Calculated properties

crystal, symmetry, system, method, remark, result, expt.
Gd(NO3)(OH)2, "P21, #4", -, BEEF-vdW, in its own antiferromagnetic order, magnetic moment per atom 0.00 μ_B/atom, -
rock-salt SrTe, Fm-3m, on the r2SCAN+rVV10 structure, "r2SCAN+rVV10 with independent particles and HSE06's gap, where absorption reaches 1 per μm", "by direct transitions alone, 0.82 eV above the indirect gap", calculated optical gap E_opt 3.26 eV, smallest direct gap = 3.6 eV (optical spectroscopy)
RbTiO(PO4), "Pna21, #33", -, DFT-PBEsol, -, bulk modulus K 85 GPa, -
monoclinic TaNi3, -, -, OFR2, -, enthalpy of formation -0.37 eV atom⁻¹, -
Sr2SnS3F2, "Pnma, #62", -, r2SCAN+D4, -, mean atomic volume 20.8 A^3/atom, volume = 20.79 Å³/atom (diffraction)
tetragonal NdVO4, -, -, PBE+U, without LO-TO splitting, maximum zone-center phonon frequency (no LO-TO splitting) 861 1/cm, "highest zone-centre phonon = 871 cm⁻¹ (zircon, single crystal, 298 K, A1g, highest Raman-active mode)"
wolframite-type MnMoO4, -, -, PBE+D3, "D3 may have made this false; of the electrons alone, at long wavelengths", refractive index 3.74; double refraction 0.943, "MnMoO4 (C2/m): refractive index = 2.11 (mean index, strongly birefringent)"
B2 TiNi, Pm-3m, -, DFT (LDA), -, bulk modulus K 191 GPa, bulk modulus = 140 GPa (B2)
BaMnF4, "Cmc21, #36", -, PBE0, -, calculated direct gap Eg^dir 6.01 eV, -
BiTeI, "P3m1, #156", -, revPBE, it relaxed far from the starting structure, calculated energy band gap 1.49 eV, band gap = 0.38 eV (trigonal layered ambient-pressure phase)
FeB-type ThSi, -, -, AM05, -, length of lattice vector a 7.905 Å; lattice constant b 4.069 Å; lattice parameter c 5.832 Å, "a = 7.88, b = 4.15, c = 5.89 Å (diffraction, on the paper's own axes)"
KBaB5O9, "P21/c, #14", -, r2SCAN0, -, mean atomic volume 12.3 A^3/atom, "volume = 12.29 Å³/atom (296 K, diffraction)"
Mn2ZnAs2, P-3m1, -, AM05, in its own antiferromagnetic order, magnetic moment per atom 0.00 μ_B/atom, -
tongbaite (Cr3C2), -, -, DFT-r2SCAN, -, atomisation energy per atom 5.13 eV atom⁻¹, "cohesive energy = 5.67 eV per atom (orthorhombic, atomization energy from thermochemical data at 298 K)"
CoP3, "Im-3, #204", -, revTPSS, -, mean atomic volume 14.0 A^3/atom, volume = 14.33 Å³/atom (diffraction)
CsHoZnTe3, Cmcm, -, optB88-vdW, -, mean atomic volume 35.7 A^3/atom, "volume = 35.31 Å³/atom (153 K, diffraction)"
Cr2GaC, "P63/mmc, #194", -, DFT-PBEsol, in its own antiferromagnetic order, magnetic moment per atom 0.00 μ_B/atom, -
orthorhombic perovskite NaMnF3, -, -, r2SCAN+U, -, enthalpy of formation -2.97 eV atom⁻¹, -
TlCr5Se8, C2/m, -, BEEF-vdW, -, mean atomic volume 22.5 A^3/atom, volume = 20.76 Å³/atom (diffraction)
LuAg2, "I4/mmm, #139", -, r2SCANh, -, length of lattice vector a 3.627 Å; lattice parameter c 9.160 Å, "a = 3.628, c = 9.113 Å (MoSi2 type)"
pyrite-type RhSe2, "Pa-3, #205", r²SCAN-relaxed geometry, "PBEsol+DMFT at 600 K with a fixed double counting, paramagnetic", -, calculated energy band gap 0.00 eV, RhSe2 (phase not stated): optical gap = 0.6 eV (298 K)
rock salt CoO, "Fm-3m, #225", -, AM05, -, spin magnetic moment μS on the cobalt atom 2.25 μ_B, "ordered moment = 3.8 μB (for Co, bulk)"
beta-Nb3Br8, -, -, PBE0, -, calculated energy band gap 1.91 eV, "optical gap = 0.37 eV (layer-dimerized low-temperature phase, single crystal, FTIR transmission spectroscopy)"
tetragonal rutile SnO2, -, -, revPBE, -, calculated direct gap Eg^dir 0.59 eV, band gap = 3.6 eV (bulk)
MoPt2-type VPt2, -, -, DFT-r2SCAN, in its own antiferromagnetic order, magnetic moment per atom 0.00 μ_B/atom, -
LiAl(PO4)(OH), P-1, -, B3LYP, -, mean atomic volume 9.1 A^3/atom, volume = 8.90 Å³/atom (diffraction)
triclinic TlSbS2, -, -, DFT (LDA), -, mean atomic volume 24.5 A^3/atom, volume = 26.66 Å³/atom (diffraction)
SbSeI, "Pnma, #62", -, BLYP, it relaxed far from the starting structure, mean atomic volume 54.2 A^3/atom, volume = 31.15 Å³/atom (diffraction)
orthorhombic CaZrO3, Pnma, -, B3LYP, -, C33 270 GPa; C44 84.8 GPa; C66 93.8 GPa, -
Gd4GaSbS9, Aea2, on the r2SCAN structure, CAM-B3LYP, -, calculated direct gap Eg^dir 5.97 eV, band gap = 2.41 eV (orthorhombic)
hambergite (Be2(BO3)(OH)), -, -, PBE+D3, -, mean atomic volume 8.2 A^3/atom, volume = 8.27 Å³/atom (diffraction)
CaC2, "I4/mmm, #139", -, DFT (LDA), -, enthalpy of formation 0.08 eV atom⁻¹, formation enthalpy = -62.7 kJ/mol (298 K)